DFT results

monoclinic SbTeSe4 (C2/m), ordered, space group R-3m; rev-vdW-DF2; volume: 27.0 Å³ per atom
cubic CoPt7 (Fm-3m), (001) plane strained biaxially by +2%; hybrid DFT (HSE06); spin polarisation near the Fermi level: -15.99 %; largest spin moment on one atom: 2.537 μB
C8H4N2 (P21/c), at 1 GPa; TM; calculated smallest direct gap: 3.299 eV
orthorhombic In7Pb5 (Pmm2); r2SCAN+SOC; density of states within about 0.4 eV of the Fermi level: 0.446 states/eV per atom
trigonal ordered Cs1.5K1.5Bi (P3m1); hybrid DFT (HSE06); calculated smallest direct gap: 0.510 eV
cubic NiCo (Pm-3m); DFT (r2SCAN); density of states within about 0.2 eV of the Fermi level: 1.105 states/eV per atom; mean Fermi velocity: 3.451 10⁵ m/s; spin polarisation near the Fermi level: -73.83 %; largest spin moment on one atom: 1.980 μB [experimental value: NiCo (alloy, Fm-3m): ordered moment 1.8 μB (for Co, neutron diffuse scattering)]
CoGaGe (P4/nmm), +2.4% biaxial strain in the (001) plane; rMS-RPBEl; net moment: 0.21 μB per atom
rhombohedral Tl3AsS3 (R3m), +1.6% equibiaxial strain in (0001), other strain components zero; DFT (PBEsol) (remark: without LO-TO splitting); top optical phonon: 342 cm⁻¹ [experimental value: unstrained Tl3AsS3 (R3m): highest zone-centre phonon 357 cm⁻¹ (powder, 77 K, infrared absorption)]
orthorhombic nickel monosilicide (Pmmn), sheared by +3.6% between the [100] and [001] axes; hybrid DFT (HSE06); density of states within about 0.2 eV of the Fermi level: 0.188 states/eV per atom; mean Fermi velocity: 8.323 10⁵ m/s
CrCl2 (P21); HISS; calculated band gap: 4.91 eV
tetragonal Ti2Co4NiIr (P4/mmm), in the unit cell of Ti2Co4IrPt; optB86b-vdW; net moment: 0.15 μB per atom
ZrTaNb6 (Amm2); DFT (r2SCAN); volume: 18.6 Å³ per atom
tetragonal Ru2NiCuAl2 (P4mm), ε_[100] = +1%, uniaxial; DFT (r2SCAN); lattice constant c: 17.19 Å; density: 8.302 g/cm³; mean distance to the nearest neighbour: 2.528 Å; shortest distance from Ni to its first shell of neighbours: 2.468 Å; longest distance from Ni to its first shell of neighbours: 2.988 Å; mean transverse strain: -0.369 %
cubic Fe3Pt (Pm-3n), ferromagnetic alignment; BEEF-vdW; net moment: 2.20 μB per atom [experimental value: Fe3Pt (Cu3Au type, Pm-3m): saturation moment per atom 2.24 μB (0 K, ordered state)]
tetragonal Zn4HgSeTe4 (I4mm); PET-OMAD-S (machine-learned potential); energy of formation: -0.18 eV per atom
1T-palladium ditelluride; PET-OMat-S (machine-learned potential); volume: 25.4 Å³ per atom [experimental value: volume 23.90 Å³/atom (113 K, diffraction)]
tetragonal MgSnSe2 (P4/mmm); LDA (VWN); density of states within about 0.2 eV of the Fermi level: 0.099 states/eV per atom
YScSb (I4/mmm); PET-OMat-S (machine-learned potential); lowest optical phonon at the zone centre (negative if imaginary): 81.08 cm⁻¹
orthorhombic FeCuSn (Cmcm); DFT (PBEsol); density: 9.209 g/cm³; mean distance to the nearest neighbour: 2.544 Å; lattice constant a: 4.314 Å; lattice constant b: 7.511 Å; lattice constant c: 5.301 Å; mean distance from the Sn site to its 11 nearest neighbours: 2.705 Å
rhombohedral HfSn2Se6 (R-3), +2% equibiaxial strain in (0001), other strain components zero; HSE06+D3; calculated band gap: 0.85 eV
tetragonal HfPd (P4/nmm), (110) plane strained biaxially by +1.5%; PET-OMat-S (machine-learned potential); volume: 18.8 Å³ per atom
tetragonal Ga2AlAs3 (I-4m2), (001) plane strained biaxially by +2.4%; MS2; energy relative to the unstrained cell: 8.551 meV/atom; mean in-plane stress, positive in tension: 2.585 GPa
triclinic C16H4F6P2Se2 (P-1), under an applied pressure of 1.5 GPa; DFT (LDA); hole mass (harmonic mean over directions): 2.004 m_e
KAsZr2O6 (Amm2), at 6 GPa; WC; calculated smallest direct gap: 3.503 eV